DFT results

crystal & symmetry & system & measured & method & remark & result \\
\hline
wurtzite HgTe & P63mc & started as Cmc21 & HgTe (F-43m): density 8.08 g/cm³ (single crystal, 298 K) & DFT-PBEsol & - & mass per unit volume 7.867 g/cm^3; nearest-neighbor distance averaged over all atoms 2.821 Å; a-axis length 4.602 Å; lattice constant c 7.553 Å; min. NN distance for Hg 2.821 Å \\
GaB5N3P3 & Amm2 & - & - & r²SCAN+D3(BJ) & - & mass per unit volume 2.715 g/cm^3; nearest-neighbor distance averaged over all atoms 1.615 Å; a-axis length 6.808 Å; lattice constant b 8.946 Å; lattice constant c 5.197 Å; Ga-site bond distance averaged over the first neighbor shell 1.759 Å \\
Mg4ZrN4 & P-43m & +1% isotropic strain within the (001) plane & - & DFT-PBE & - & mass per unit volume 3.320 g/cm^3; nearest-neighbor distance averaged over all atoms 2.129 Å; shortest bond length from N to its first coordination sphere 2.113 Å; maximum first-shell bond length around nitrogen 2.186 Å; lattice strain perpendicular to the (001) planes -0.662 % \\
Hg3Zn5Se8 & P3m1 & - & - & DFT-PBE & - & mass per unit volume 6.189 g/cm^3; nearest-neighbor distance averaged over all atoms 2.524 Å; a-axis length 4.184 Å; lattice constant c 27.61 Å; mean distance between the selenium site and the 4 closest atoms 2.575 Å \\
TaP2 & C2/m & - & density 8.521 g/cm³ (X-ray), a = 8.869, b = 3.269, c = 7.499 Å (single crystal, single-crystal X-ray diffraction, on the paper's own axes) & DFT-PBEsol & - & mass per unit volume 8.632 g/cm^3; nearest-neighbor distance averaged over all atoms 2.444 Å; a-axis length 8.824 Å; lattice constant b 3.247 Å; lattice constant c 7.473 Å; cell angle beta (conventional cell) 119.2 degrees \\
L21 MnRh2Ti & - & - & - & DFT-PBEsol & - & mass per unit volume 9.203 g/cm^3; nearest-neighbor distance averaged over all atoms 2.625 Å; a-axis length 6.062 Å; mean distance between the titanium site and the 8 closest atoms 2.625 Å \\
Tl4GeSnF12 & P-3m1 & - & - & DFT (LDA) & - & mass per unit volume 7.615 g/cm^3; nearest-neighbor distance averaged over all atoms 2.093 Å; a-axis length 5.796 Å; lattice constant c 9.271 Å; mean distance between the germanium site and the 6 closest atoms 1.804 Å \\
TiNi2Cu & Fm-3m & - & - & DFT-PBEsol & - & mass per unit volume 8.083 g/cm^3; nearest-neighbor distance averaged over all atoms 2.481 Å; a-axis length 5.729 Å; mean distance between the copper site and the 8 closest atoms 2.481 Å \\
VCuCl2F & P2/m & - & - & DFT-r2SCAN & not the ground state & mass per unit volume 3.772 g/cm^3; nearest-neighbor distance averaged over all atoms 2.251 Å; a-axis length 4.018 Å; lattice constant b 3.474 Å; lattice constant c 6.676 Å; cell angle beta (conventional cell) 105.1 degrees \\
Ge2ZrTiO6 & Fm-3m & - & - & DFT-PBE & - & mass per unit volume 4.919 g/cm^3; nearest-neighbor distance averaged over all atoms 2.131 Å; a-axis length 8.008 Å; mean distance between the germanium site and the 12 closest atoms 2.832 Å \\
LaBaAlTiO6 & F-43m & - & - & DFT-r2SCAN & - & mass per unit volume 6.283 g/cm^3; nearest-neighbor distance averaged over all atoms 2.095 Å; a-axis length 7.789 Å; mean distance between the barium site and the 12 closest atoms 2.754 Å \\
SnGe3Se4 & C2/m & - & - & DFT-r2SCAN & - & mass per unit volume 5.747 g/cm^3; nearest-neighbor distance averaged over all atoms 2.751 Å; a-axis length 13.40 Å; lattice constant b 4.043 Å; lattice constant c 7.077 Å; cell angle beta (conventional cell) 100.3 degrees \\
Cs2HgGeBr6 & P4/mmm & - & - & DFT-PBEsol & - & mass per unit volume 5.061 g/cm^3; nearest-neighbor distance averaged over all atoms 2.952 Å; a-axis length 5.491 Å; lattice constant c 22.17 Å; mean distance between the mercury site and the 6 closest atoms 2.779 Å \\
Ag2In2Bi & Cm & - & - & DFT-PBEsol & - & mass per unit volume 9.629 g/cm^3; nearest-neighbor distance averaged over all atoms 2.984 Å; a-axis length 9.864 Å; lattice constant b 4.455 Å; lattice constant c 6.878 Å; cell angle beta (conventional cell) 131.7 degrees \\
PtNi5Si3 & Amm2 & - & - & DFT-PBEsol & - & mass per unit volume 9.145 g/cm^3; nearest-neighbor distance averaged over all atoms 2.285 Å; a-axis length 3.073 Å; lattice constant b 10.72 Å; lattice constant c 6.317 Å; Ni-site bond distance averaged over the first neighbor shell 2.501 Å \\
Co2Si & P6_3/mmc & - & Co2Si (C37, Pnma): density 7.28 g/cm³ & DFT-PBE & - & mass per unit volume 7.571 g/cm^3; nearest-neighbor distance averaged over all atoms 2.312 Å; a-axis length 3.888 Å; lattice constant c 4.891 Å; mean distance between the cobalt site and the 8 closest atoms 2.470 Å \\
hexagonal GaTe & P63/mmc & - & a = 4.06, c = 16.96 Å (GaS type); GaTe (monoclinic, C2/m): density 5.44 g/cm³ & PBE+D3(BJ) & - & mass per unit volume 5.474 g/cm^3; nearest-neighbor distance averaged over all atoms 2.560 Å; a-axis length 4.075 Å; lattice constant c 16.65 Å; mean distance between the tellurium site and the 3 closest atoms 2.680 Å \\
cubic NiCr2O4 & - & +4.5% isotropic strain within the (001) plane & unstrained NiCr2O4 (spinel, Fd-3m): density 5.27 g/cm³ & DFT-r2SCAN & - & mass per unit volume 5.152 g/cm^3; nearest-neighbor distance averaged over all atoms 1.977 Å; shortest bond length from Ni to its first coordination sphere 1.990 Å; maximum first-shell bond length around nickel 1.990 Å; lattice strain perpendicular to the (001) planes -6.140 % \\
ordered Si0.5Ge0.5 & P-6m2 & - & - & DFT-PBE & - & mass per unit volume 3.802 g/cm^3; nearest-neighbor distance averaged over all atoms 2.419 Å; a-axis length 3.946 Å; lattice constant c 13.05 Å; mean distance between the germanium site and the 4 closest atoms 2.449 Å \\
Nb2TiC & P6_3/mmc & - & - & DFT-PBE & - & mass per unit volume 6.740 g/cm^3; nearest-neighbor distance averaged over all atoms 2.387 Å; a-axis length 3.089 Å; lattice constant c 14.65 Å; mean distance between the titanium site and the 12 closest atoms 3.038 Å \\
Sr2HfPbO6 & I4/m & - & - & DFT-r2SCAN & - & mass per unit volume 7.710 g/cm^3; nearest-neighbor distance averaged over all atoms 2.180 Å; a-axis length 5.799 Å; lattice constant c 8.416 Å; mean distance between the lead site and the 6 closest atoms 2.156 Å \\
ScTa & P4/mmm & - & - & DFT-PBEsol & - & mass per unit volume 9.637 g/cm^3; nearest-neighbor distance averaged over all atoms 2.852 Å; a-axis length 2.852 Å; lattice constant c 4.786 Å; mean distance between the scandium site and the 8 closest atoms 2.991 Å \\
ordered Ga0.5Al1.5S3 & R-3 & - & - & DFT-PBEsol & - & mass per unit volume 3.180 g/cm^3; nearest-neighbor distance averaged over all atoms 2.389 Å; a-axis length 5.995 Å; lattice constant c 17.26 Å; mean distance between the sulfur site and the 4 closest atoms 2.421 Å \\
rock-salt HfN & Fm-3m & - & density 13.8 g/cm³ (NaCl type, X-ray density), a = 4.5 Å (NaCl type) & DFT-PBEsol & - & mass per unit volume 14.12 g/cm^3; a-axis length 4.490 Å \\
CoNi6Al & P4/mmm & - & - & DFT-PBE & - & mass per unit volume 8.166 g/cm^3; nearest-neighbor distance averaged over all atoms 2.486 Å; a-axis length 3.539 Å; lattice constant c 7.111 Å; mean distance between the cobalt site and the 12 closest atoms 2.488 Å \\
Cu3Ge & Pm-3m & - & - & DFT-PBE & - & mass per unit volume 8.407 g/cm^3; nearest-neighbor distance averaged over all atoms 2.639 Å; a-axis length 3.732 Å; mean distance between the copper site and the 12 closest atoms 2.639 Å \\
ZrTiSn2Te8 & P2/m & - & - & PBE+D3(BJ) & - & mass per unit volume 6.592 g/cm^3; nearest-neighbor distance averaged over all atoms 2.843 Å; a-axis length 7.301 Å; lattice constant b 3.860 Å; lattice constant c 12.50 Å; cell angle beta (conventional cell) 92.06 degrees \\
In2GaAlP4 & P3m1 & - & - & DFT-PBE & - & mass per unit volume 3.966 g/cm^3; nearest-neighbor distance averaged over all atoms 2.449 Å; a-axis length 4.040 Å; lattice constant c 13.34 Å; mean distance between the phosphorus site and the 4 closest atoms 2.485 Å \\
H12CrAs4Cl2I & C2/m & - & - & DFT-PBEsol & - & mass per unit volume 2.441 g/cm^3; nearest-neighbor distance averaged over all atoms 1.700 Å; a-axis length 10.73 Å; lattice constant b 9.478 Å; lattice constant c 8.040 Å; cell angle beta (conventional cell) 110.8 degrees \\
CsCl-type YRh & - & - & a = 3.41 Å (CsCl type, 298 K) & DFT-PBEsol & - & mass per unit volume 8.236 g/cm^3; nearest-neighbor distance averaged over all atoms 2.929 Å; a-axis length 3.382 Å; mean distance between the rhodium site and the 8 closest atoms 2.929 Å \\
ordered ZnS0.5Se0.5 & P-4m2 & - & - & DFT-PBEsol & - & mass per unit volume 4.839 g/cm^3; nearest-neighbor distance averaged over all atoms 2.359 Å; a-axis length 3.886 Å; lattice constant c 5.494 Å; mean distance between the zinc site and the 4 closest atoms 2.380 Å \\
LiCl & P63mc & - & LiCl (P63mc): a = 3.852, c = 6.118 Å (film, 223 K, powder X-ray diffraction); LiCl (rock-salt, Fm-3m): density 2.07 g/cm³ & DFT-PBEsol & - & mass per unit volume 1.749 g/cm^3; nearest-neighbor distance averaged over all atoms 2.355 Å; a-axis length 3.881 Å; lattice constant c 6.168 Å; mean distance between the lithium site and the 4 closest atoms 2.356 Å \\